First-principles data

CdIn2O4 (I4_1/amd, tetragonal), point defect Tl_Cd, 1 in 4 by DFT-PBEsol => calculated maximum bandgap in the neighbourhood of the Fermi energy 0.387 eV, calculated energy separation between the highest filled and lowest empty states 0.000 eV
ilmenite-type MgGeO3 (R-3, rhombohedral), point defect Zr_Mg, 1 in 8 by DFT-HSE06 => calculated maximum bandgap in the neighbourhood of the Fermi energy 2.740 eV, calculated energy separation between the highest filled and lowest empty states 2.704 eV [expt.: undoped MgGeO3 (Pbca): optical gap 5.68 eV (polycrystal, 295 K, diffuse reflectance)]
Mg3In2O6 (R3m, rhombohedral) by TASK => calculated maximum bandgap in the neighbourhood of the Fermi energy 2.831 eV, calculated energy separation between the highest filled and lowest empty states 2.831 eV
Mg6Cd15Sb2Te19 (Cm, monoclinic), close pair by DFT-HSE06 (remark: doubtful) => calculated maximum bandgap in the neighbourhood of the Fermi energy 1.284 eV
Sr2AlNbO6 (Fm-3m) by PBE0 => calculated maximum bandgap in the neighbourhood of the Fermi energy 5.341 eV, calculated energy separation between the highest filled and lowest empty states 5.341 eV
HfPt3S2Se6 (Cm, monoclinic) by r2SCAN+D3(BJ)-ATM => calculated maximum bandgap in the neighbourhood of the Fermi energy 0.315 eV, calculated energy separation between the highest filled and lowest empty states 0.315 eV
In2Al3PSb4 (Imm2) by HSEsol => calculated maximum bandgap in the neighbourhood of the Fermi energy 0.901 eV, calculated energy separation between the highest filled and lowest empty states 0.901 eV
Sr2CrTaO6 (I4/m, tetragonal) by HISS (remark: not the ground state) => calculated maximum bandgap in the neighbourhood of the Fermi energy 4.886 eV, calculated energy separation between the highest filled and lowest empty states 4.886 eV, maximum local spin moment 2.587 Bohr magnetons
HgIn4P4S (R3m, rhombohedral) by DD-RSH-CAM => calculated maximum bandgap in the neighbourhood of the Fermi energy 1.134 eV, calculated energy separation between the highest filled and lowest empty states 1.134 eV
Li2In2STe3 (C2, monoclinic), point defect V_Te^0 (site 2 of 2), 32-atom cell by DFT-HSE06 => calculated maximum bandgap in the neighbourhood of the Fermi energy 1.927 eV, calculated energy separation between the highest filled and lowest empty states 1.927 eV
Ca4NiO6 (R-3c, rhombohedral) by optPBE-vdW => calculated maximum bandgap in the neighbourhood of the Fermi energy 1.440 eV, calculated energy separation between the highest filled and lowest empty states 1.440 eV
Y3MoO6 (R-3, rhombohedral), point defect W_Mo (site 2 of 2), 1 in 4 by DFT-PBEsol => calculated maximum bandgap in the neighbourhood of the Fermi energy 0.579 eV, calculated energy separation between the highest filled and lowest empty states 0.579 eV